Simulation summary

1. rock-salt hafnium nitride (0 0 1) (Fm-3m, No. 225), 6.8 Å thick: PBEsol (remark: doubtful: it includes the strain energy of another functional's geometry) surface energy per unit area 1.83 J/m^2
2. YInSSe2 (R3m): PBE+D3(BJ) cell volume per atom 25.5 Å^3/atom
3. iron (Fe) (Fd-3m, No. 227): PBE mean density of states in a window of roughly ±0.2 eV centred on E$_F$ 0.969 states/eV per atom, DOS spin polarization near E$_F$ -35.90 %, maximum local spin moment 2.917 μB; vs expt.: Fe (γ (fcc)): ordered moment 0.7 μB (for Fe, precipitates in fcc copper, 1.5-4.6 K, neutron diffraction)
4. wurtzite ZnO (P63mc), (10-10) surface, 5.7 Å film: HSE06@PBE ionization energy 7.39 eV; vs expt.: ionisation energy 7.82 eV ((10-10) face)
5. LiAgReI$_6$ (R3, No. 146), sheet, 1 monolayer: MACE-MPA-0 (machine-learned potential) (remark: doubtful: it includes the strain energy of another functional's geometry) ΔE$_f$ -0.45 eV atom⁻¹
6. GaBSb$_2$ (11-20) (P3m1, No. 156), 4.0 Å thick: optB88-vdW CBM depth below vacuum 4.30 eV
7. Sn3Ge3P2N6 (P-6): PBEsol calculated band-gap energy 0.00 eV
8. orthorhombic zinc silicon nitride (1 0 0), 5.2 Å thick: PBE ionization energy 5.50 eV
9. TaNbSe$_8$ (1 0 0) (P422, No. 89), 18.0 Å thick: PET-OMAD-S (machine-learned potential) surface energy per unit area 0.08 J/m^2
10. Sc$_3$In$_2$AlN$_6$ (1 0 0) (C2/m, No. 12), 9.5 Å thick: PET-MAD-S 1.6 (machine-learned potential) surface energy per unit area 2.20 J/m^2
11. α-CsCl (Pm-3m), (110) surface, 14.4 Å film: PBEsol calculated minimum direct energy gap 4.489 eV; vs expt.: bulk CsCl (Pm-3m): band gap 8.1 eV
12. Pb$_2$SSe (10-10) (R-3m, No. 166), 3.7 Å thick: PBEsol mean nearest-neighbour distance 2.695 Å, extent of the slab's atomic coordinates along the surface normal 3.472 Å, shortest interatomic distance d$_{min}$ 2.539 Å